First-principles data

We ran rVV10 on 3R-MoS2 in R3m and found that its atomic volume is 18.4 Å^3/atom. When MoS2 (R3m) is measured, the volume is 17.68 Å³/atom (diffraction).
When TiSnS2Se2 in Pm is calculated with PBE+D3(BJ), the atomic volume is 22.3 Å^3/atom.
When BiSbSe3 in R3m is calculated with rev-vdW-DF2, the atomic volume is 28.0 Å^3/atom.
When LaPd2Pt3 in Cmmm is calculated with GGA-PBEsol, the atomic volume is 18.2 Å^3/atom.
We ran GGA-PBEsol on RhCo4 in Immm and found that its atomic volume is 11.2 Å^3/atom.
We ran PET-OMAD-S (machine-learned potential) on HgIn2Te4 in I-42m and found that its atomic volume is 34.1 Å^3/atom. Experimentally, HgIn2Te4 (I-4) has a volume of 33.81 Å³/atom (diffraction).
When 3C-SiC is calculated with GGA-PBEsol, the atomic volume is 10.4 Å^3/atom. As measured, SiC (F-43m) has a volume of 10.35 Å³/atom (diffraction).
We ran GGA-PBEsol on Nb2AsP in Pc and found that its atomic volume is 16.4 Å^3/atom.
We ran GGA-PBEsol on ordered ZnSe0.5S0.5 in Pmn2_1 and found that its atomic volume is 20.8 Å^3/atom.
We ran SevenNet-l3i5 (machine-learned potential) on Ge2Sb2Te5 in Cm and found that its atomic volume is 32.2 Å^3/atom.
We ran PET-OMat-S (machine-learned potential) on ordered ZnS0.75Se0.25 in P3m1 and found that its atomic volume is 21.0 Å^3/atom.
We ran GGA-PBEsol on Zn2CdF2Br4 in I4/mmm and found that its atomic volume is 24.4 Å^3/atom.
When Pb3CdS2Te2 in C2/m is calculated with r²SCAN, the atomic volume is 28.9 Å^3/atom.
We ran PET-OMat-S (machine-learned potential) on In2BAs3 in P3m1 and found that its atomic volume is 24.3 Å^3/atom.
We ran MACE-MPA-0 (machine-learned potential) on Hf2Zr2CN3 in P-3m1 and found that its atomic volume is 12.3 Å^3/atom.
We ran SevenNet-0 (machine-learned potential) on In2ScGaAl4O12 in P1 and found that its atomic volume is 11.6 Å^3/atom.